First-principles data

At the the Boltzmann equation for a metal (on r2SCAN's electron-phonon coupling, with PBEsol's spin-orbit correction) level, the hafnium tantalum carbide HfTa3C4 in R-3m (spin-orbit: if heavy) shows a phonon-limited resistivity at 300 K in r2SCAN, with any correction for spin-orbit coupling of 26.84 μΩ cm, a phonon-limited resistivity at 300 K along the best direction in r2SCAN, with any correction for spin-orbit coupling of 26.41 μΩ cm, a ratio of the highest to the lowest resistivity by direction in r2SCAN, with any correction for spin-orbit coupling of 1.05, a mean free path of electrons at 300 K in r2SCAN, with any correction for spin-orbit coupling of 4.3 nm, a Drude lifetime of the electrons at 300 K of 4.87 fs and a resistivity at 300 K of a square wire 8 nm wide in r2SCAN, with any correction for spin-orbit coupling of 39.9 μΩ cm.
At the r²SCAN level, the barium dysprosium copper telluride BaDyCuTe3 in Cmcm (remark: 4f moments left out) shows a net magnetic moment of 0.00 μB/atom.
According to r2SCAN0, ScMoO4 in Pbcn has a volume of 11.3 Å³/atom.
According to r2SCAN, harmonic, the potassium magnesium sulfide K2Mg3S4 in P2/c has a lowest optical phonon at Γ (negative if imaginary) by r2SCAN of 43 cm⁻¹, a highest phonon at Γ without the LO shift by r2SCAN of 418 cm⁻¹, a lowest phonon among the waves that double the cell (negative if imaginary) by r2SCAN of 10 cm⁻¹, a most imaginary phonon (negative, or 0 if there is none) by r2SCAN of 0 cm⁻¹, a top of the phonon spectrum by r2SCAN of 437 cm⁻¹ and a mean phonon frequency by r2SCAN of 205 cm⁻¹.
At the Boltzmann equation in r2SCAN, with Se's mass set to 27 level, the yttrium gallium selenide Y3GaSe2 in C2/m (temperature: 300, grain: 20, mass of: Se, mass: 27.0) (remark: without scattering by electrons; metallic, and in good metals electrons carry most of the heat; the lattice part leaves out scattering by electrons, so may be too high) shows a mean lattice thermal conductivity at 300 K by the Boltzmann equation in r2SCAN, with one element's mass changed of 8.31 W/(m K), a lattice thermal conductivity in its best direction at 300 K by the Boltzmann equation in r2SCAN, with one element's mass changed of 9.15 W/(m K), a lattice thermal conductivity in its worst direction at 300 K by the Boltzmann equation in r2SCAN, with one element's mass changed of 7.69 W/(m K), a ratio of the best direction's lattice thermal conductivity to the worst's at 300 K by the Boltzmann equation in r2SCAN, with one element's mass changed of 1.19, a mean lattice thermal conductivity with one isotope of each element at 300 K by the Boltzmann equation in r2SCAN, with one element's mass changed of 8.37 W/(m K) and a lattice thermal conductivity along a at 300 K by the Boltzmann equation in r2SCAN, with one element's mass changed of 9.03 W/(m K).
According to r²SCAN, intermetallic KPd5 in P6/mmm has a formation energy of 0.05 eV/atom.
At the strained cells' levels (r2SCAN, without spin-orbit coupling) level, ordered CuGaTe0.5S1.5 in C2 shows an electrons' deformation potential of 6.2 eV.
At the r²SCAN level, the (20-23) surface of TiP-type HfP in P63/mmc shows a surface energy of 1.74 J/m2.
According to r²SCAN, intermetallic Co3Ni8 in C2/m has a density of 9.23 g/cm³, an energy above competing phases of 10 meV/atom, a cohesive energy of 4.68 eV/atom and a states at Fermi level of 0.84 per eV per atom.
According to r²SCAN, the zinc vanadium nitride Zn2VN3 in Cmc21 has a lattice thermal conductivity in its best direction at 300 K by the Boltzmann equation in r2SCAN of 28.62 W/(m K), a mean lattice thermal conductivity with one isotope of each element at 300 K by the Boltzmann equation in r2SCAN of 28.55 W/(m K), a share of the heat-carrying phonons' scattering that is by four-phonon collisions at 300 K by the Boltzmann equation in r2SCAN of 6.3 %, a free path beyond which half of the heat is carried at 300 K by the Boltzmann equation in r2SCAN of 287.0 nm, a lattice thermal conductivity along a at 300 K by the Boltzmann equation in r2SCAN of 27.15 W/(m K) and a lattice thermal conductivity along b at 300 K by the Boltzmann equation in r2SCAN of 26.92 W/(m K).
According to r2SCAN, from the Fermi surface, Sr2AuIn3 in Cm has a mean plasma frequency of 3.41 eV.
At the r²SCAN level, the hafnium germanide HfGe in Cmcm shows a bulk modulus of 136 GPa.
According to Boltzmann equation in r2SCAN+U, NiP2O6 in C2/c (remark: without scattering by spins) has a ratio of the best direction's lattice thermal conductivity to the worst's at 300 K by the Boltzmann equation in r2SCAN+U of 1.33, a lattice thermal conductivity in its worst direction at 300 K by the Boltzmann equation in r2SCAN+U of 2.10 W/(m K), a mean lattice thermal conductivity at 300 K by the Boltzmann equation in r2SCAN+U of 2.43 W/(m K) and a mean lattice thermal conductivity in r2SCAN+U at 300 K in grains of 20 nm of 1.47 W/(m K).
According to r²SCAN, the magnesium zinc telluride Mg2ZnTe3 in Cmc21 (temperature: 300) has a lattice thermal conductivity in its best direction at 300 K by the Boltzmann equation in r2SCAN of 10.81 W/(m K), a mean lattice thermal conductivity with one isotope of each element at 300 K by the Boltzmann equation in r2SCAN of 10.02 W/(m K), a share of the heat-carrying phonons' scattering that is by four-phonon collisions at 300 K by the Boltzmann equation in r2SCAN of 17.4 %, a free path beyond which half of the heat is carried at 300 K by the Boltzmann equation in r2SCAN of 196.9 nm, a lattice thermal conductivity along a at 300 K by the Boltzmann equation in r2SCAN of 8.72 W/(m K) and a lattice thermal conductivity along b at 300 K by the Boltzmann equation in r2SCAN of 9.58 W/(m K).
According to r2SCAN+rVV10, the zinc indium gallium telluride ZnInGaTe4 in I-4 has a net magnetic moment of 0.00 μB/atom.
According to Boltzmann transport with scattering in proportion to the density of states (r2SCAN's bands fitted to HSE06's, with spin-orbit coupling), chalcopyrite CuBS2 (temperature: 300, bands: hse06, doping: 19) has a Seebeck coefficient with 10¹⁹ electrons per cm³ at 300 K, with scattering in proportion to the density of states of -150 μV/K and a Seebeck coefficient with 10¹⁹ holes per cm³ at 300 K, with scattering in proportion to the density of states of 207 μV/K.
According to r²SCAN, intermetallic CoPt2Al4 in R-3m has a net magnetic moment of 0.00 μB/atom.
According to r²SCAN, the palladium indium telluride Pd5InTe in P4/mmm has a computed band gap of 0.00 eV.
At the r2SCAN+rVV10, from the optical spectrum level, ScTiAs in P4/nmm shows a plasma energy of the free electrons of 2.28 eV.
At the r²SCAN level, Sr3(BO3)2 in Pnnm (temperature: 300) shows a lattice thermal conductivity along c at 300 K by the Boltzmann equation in r2SCAN of 3.15 W/(m K).
According to HSEsol, ordered CuGaTe1.5Se0.5 in C2 has a computed least direct gap of 1.35 eV, a computed band gap with spin-orbit coupling of 1.15 eV, a density of 5.99 g/cm³ and an energy above competing phases of 12 meV/atom.
At the r²SCAN level, the (11-26) surface plane of palladium carbide Pd3C in R-3c shows a work function of 4.73 eV.
According to r²SCAN, intermetallic DyCuSn2 in P4/nmm has a formation energy of -0.48 eV/atom.
According to r2SCAN, without spin-orbit coupling, at 300 K, the magnesium sulfide MgS in F-43m has a density-of-states mass of the electrons of 0.28 mₑ and a density-of-states mass of the holes of 6.20 mₑ.
At the r²SCAN level, intermetallic BaIn5 in P6/mmm shows a density of 6.65 g/cm³, an energy above competing phases of 79 meV/atom, a cohesive energy of 2.69 eV/atom and a states at Fermi level of 0.52 per eV per atom.
According to Meep, on r2SCAN with the gap of HSE06, the titanium sulfide TiS2 in P-3m1 has a wire-grid extinction ratio at 365 nm of 10.0 dB and a wire-grid transmittance at 365 nm of 71 %.
According to HSE, double perovskite Sr2MgWO6 in I4/m has a computed least direct gap of 4.58 eV, a computed band gap with spin-orbit coupling of 4.54 eV, a density of 6.45 g/cm³ and an energy above competing phases of -46 meV/atom. Experiment gives it an optical gap of 3.6 eV (at room temperature, from the onset of optical absorption) and an optical gap of 3.6 eV (onset of absorption, approximate).
According to r2SCAN+rVV10, GeTe2 in P21/c (temperature: 300) has a lattice thermal conductivity in its best direction at 300 K by the Boltzmann equation in r2SCAN of 0.88 W/(m K), a mean lattice thermal conductivity with one isotope of each element at 300 K by the Boltzmann equation in r2SCAN of 0.56 W/(m K), a share of the heat-carrying phonons' scattering that is by four-phonon collisions at 300 K by the Boltzmann equation in r2SCAN of 18.6 %, a free path beyond which half of the heat is carried at 300 K by the Boltzmann equation in r2SCAN of 4.8 nm, a lattice thermal conductivity along a at 300 K by the Boltzmann equation in r2SCAN of 0.35 W/(m K) and a lattice thermal conductivity along b at 300 K by the Boltzmann equation in r2SCAN of 0.46 W/(m K).
According to GGA-PBEsol, the scandium titanium nitride Sc3TiN4 in Cmmm has a net magnetic moment of 0.00 μB/atom.
At the r²SCAN level, intermetallic Sc3Zn11 in Immm shows a ratio of the second-greatest to the greatest of the three principal plasma energies of 0.80, a share of sunlight that a flat surface absorbs of 37 %, a transmittance of daylight through a film 10 nm thick of 30 %, a plasmonic quality −ε1/ε2 at 800 nm of 0.74, a reflectance at 800 nm of 70 % and a contrast of the reflectance between polarisations at 800 nm of 6 points.
At the r²SCAN level, Ti5Zn2Al in P4/mmm (remark: the magnetic order is undecided) shows a largest atomic moment of 0.71 μB, a magnetisation of 0.00 T and a size of the spin polarisation at Fermi level of 0.00 %.
At the r²SCAN level, the (100) surface of Pd5CdP in P4/mmm shows a surface energy of 1.48 J/m2.